Simulation summary

At the ωB97X level, K2NiF4-type Ca2SiO4 (space group I4/mmm) shows a calculated smallest direct gap of 12.22 eV. At the PBEsol level, YSc5Se3S3 (space group Cm) shows a v_L (polycrystal) of 6.149 km/s, a speed of sound (shear waves, polycrystal) of 3.570 km/s and a Debye temperature from elastic wave velocities of 442.3 K. According to r²SCAN, BaSrSeSO8 (space group P3m1) (+1% biaxial strain in the (10-10) plane) has a mean atomic volume of 18.0 Å³/atom. At the PBEsol+D3 level, In2GaAlAs4 (space group R3m) (in the unit cell of In2GaAlP4) shows a calculated smallest direct gap of 0.612 eV. At the r²SCAN level, BaSr5Si2O10 (space group Fmm2) ((001) in-plane biaxial strain of -2.4%) shows a calculated band gap of 4.34 eV. At the r²SCAN+rVV10 level, Cr3WSb8 (space group P422) ((110) in-plane biaxial strain of -3.6%, no out-of-plane cell relaxation) shows a magnetic moment of 0.64 μB/atom. According to LDA, CaOCl (space group C2/m) has a mean atomic volume of 17.9 Å³/atom. According to HSE06, SrRu2GeAs (space group I4mm) has an electronic DOS in a window of about ±0.4 eV centered on the Fermi energy of 0.341 states/eV per atom and an ω_max(Γ) of the simulation cell of 287.5 cm⁻¹. At the PET-OMat-S (machine-learned potential) level, InGa4AlNSb5 (space group Cm) shows a formation energy per atom of -0.04 eV/atom. According to r²SCAN, K2AgF3 (space group Immm) has a calculated band gap of 2.68 eV. At the r²SCAN+D3(BJ)-ATM level, KAsF4 (space group C2) ((001) in-plane biaxial strain of -0.75%) (remark: without LO-TO splitting) shows a top zone-centre optical mode of 619 cm⁻¹. At the PBEsol level, sodium lithium sulfate (space group I-4) shows an ε_s of 4.6. At the HSE06 level, BaPtWO6 (space group P312) shows a calculated band gap of 3.29 eV. At the PET-OMAD-S+D3(BJ) (machine-learned potential) level, Mg2CdZnS4 (space group I-42m) shows an elastic constant C44 of 27.09 GPa, a Voigt-Reuss-Hill Poisson ratio ν_VRH of 0.368, a v_L (polycrystal) of 5.160 km/s, a speed of sound (shear waves, polycrystal) of 2.356 km/s and a Debye temperature from elastic wave velocities of 284.2 K. At the LAK level, BaGa2 (space group Fd-3m) shows a formation energy per atom of -0.38 eV/atom. At the LDA level, Ga5P2As3 (space group C2) shows a m_e* of 0.05 m_e. According to PBEsol, CoSn (space group Cmcm) has a mean atomic volume of 16.4 Å³/atom. At the HSE06 level, MgCdO2 (space group R3m) shows a calculated band gap of 2.15 eV. According to PET-OMAD-S (machine-learned potential), NbV2Ga3 (space group C2/m) has a mean atomic volume of 14.4 Å³/atom. According to vdW-DF-cx+SOC, TaFeIr2 (space group I-4m2) (remark: not the ground state) has a magnetic moment of 0.51 μB/atom. At the r²SCAN level, Zr2TiC3 (space group Immm) shows an electronic DOS in a window of about ±0.2 eV centered on the Fermi energy of 0.134 states/eV per atom, a polarization-averaged intraband plasma energy of 3.315 eV and a directionally averaged resistivity–mean free path product of 29.72 10⁻¹⁶ Ω m². At the WC level, TaV2C (space group P63/mmc) (remark: doubtful: it includes the strain energy of another functional's geometry) shows a formation energy per atom of -0.31 eV/atom. At the r²SCAN level, B3N2P (space group I-4m2) (remark: doubtful) shows a hole eff. mass (directional harmonic avg.) of 0.284 m_e. At the AFQMC level, silicon(IV) sulfide (space group Pnnm) shows a cohesive energy per atom of 4.021 eV/atom. When SiS2 (Ibam) is measured, the cohesive energy is 4.21 eV per atom (heats of formation). At the rVV10+U level, SnNBr (space group P4/nmm) (remark: doubtful) shows an electronic DOS in a window of about ±0.2 eV centered on the Fermi energy of 0.386 states/eV per atom. At the PBEsol level, SrHf2Pt2 (space group I4/mmm) shows an elastic constant C33 of 142.6 GPa, an elastic constant C44 of 36.83 GPa, a polarization-averaged intraband plasma energy of 3.456 eV, an ab-plane unscreened plasma frequency of 3.709 eV, a c-axis Drude plasma frequency of 2.881 eV and a directionally averaged resistivity–mean free path product of 19.02 10⁻¹⁶ Ω m². According to MACE-MPA-0 (machine-learned potential), ScInZr2B4 (space group Cmmm) has an isotropic shear modulus μ (Hill approximation) of 39.36 GPa, a Young's modulus E in the Hill approximation of 106.2 GPa, a Voigt-Reuss-Hill Poisson ratio ν_VRH of 0.350, a v_L (polycrystal) of 5.589 km/s, a speed of sound (shear waves, polycrystal) of 2.688 km/s and a Debye temperature from elastic wave velocities of 367.4 K. At the HSE06 level, Sn2Ge2SeS2Te (space group Pm) shows a calculated band gap of 0.72 eV. According to PBEsol, Sc2GaN3 (space group Pmmm) has a lowest ω_opt(Γ) (< 0 if imaginary) of -81.16 cm⁻¹. At the LDA level, BaSrRh2Co2As4 (space group C222) shows a formation energy per atom of -0.71 eV/atom. At the PBEsol level, CaCd2Sb2 (space group P-3m1) (at 8 GPa) (remark: without LO-TO splitting) shows a top zone-centre optical mode of 205 cm⁻¹. At the HSE06 level, rhombohedral tetraaluminium tricarbide (under uniaxial strain of +1% in the [11-20] direction) shows a calculated band gap of 2.06 eV. When unstrained Al4C3 (R-3m) is measured, the band gap is 2.3 eV (single crystal, optical absorption).